Simulation summary

Formula	Symmetry	System	Method	Remark	Result	measured
Ag3CuS2	R-3m	-	LDA	doubtful: it includes the strain energy of another functional's geometry	formation energy from the elements 0.02 eV/atom	-
Y3Sc2InN6	C2/m	+1.2% uniaxial strain along [010]	r²SCAN	-	longest center-to-vertex distance in the Sc coordination polyhedron 2.410 Å; mean ε_trans -0.269 %	-
SnZnBaSi₂	I-4m2	-	HSE03	-	computed energy gap 0.00 eV	-
MgHfAsP	P2/m	-	MS-B86bl	-	formation energy from the elements -0.83 eV/atom	-
Cu₄SrP₂	R-3m	-	HISS	-	computed energy gap 0.00 eV	-
TiO₂	P3₂21	-	PBEsol	-	computed energy gap 3.39 eV	TiO2 (anatase, I41/amd): band gap = 3.2 eV (bulk value)
Al₃Cu₂Y	P6/mmm	-	PBEsol	without LO-TO splitting	highest optical phonon frequency at Γ 472 cm^-1	-
MgCdZnWO6	R3	-	r²SCAN	-	formation energy from the elements -2.12 eV/atom	-
beta-WO₃	Pbcn	at 12 GPa	r²SCAN	-	volume per atom 11.7 Å³ per atom	WO3 (P21/c) at ambient pressure: volume = 13.22 Å³/atom (diffraction)
SnMgAsP	I2₁2₁2₁	on the lattice of MgGeAsP	PBEsol	without LO-TO splitting	highest optical phonon frequency at Γ 412 cm^-1	-
GaRh₂Mn	Fm-3m	+1.5% uniaxial strain along [001]	PBEsol	without LO-TO splitting	highest optical phonon frequency at Γ 240 cm^-1	-
IrTi₃	Immm	-	PBEsol	-	volume per atom 15.2 Å³ per atom	IrTi3 (Pm-3n): volume = 15.71 Å³/atom (diffraction)
FeIrCaGe₂	F222	-	PBEsol	doubtful: it relaxed to a cell whose proportions differ from the given one's by over 8%	magnetic moment per atom 0.16 μ_B/atom	-
Zr₂HfC₃	P3m1	-1.6% biaxial strain in the (0001) plane	RS-DDH	-	computed minimum direct energy gap 0.701 eV	-
Mg2SiGeP4	I-4	-	AM05	without LO-TO splitting	highest optical phonon frequency at Γ 472 cm^-1	-
Sr₅BaSi₂O₁₀	Fmm2	-3.6% biaxial strain in the (001) plane	LDA	-	computed minimum direct energy gap 3.522 eV	-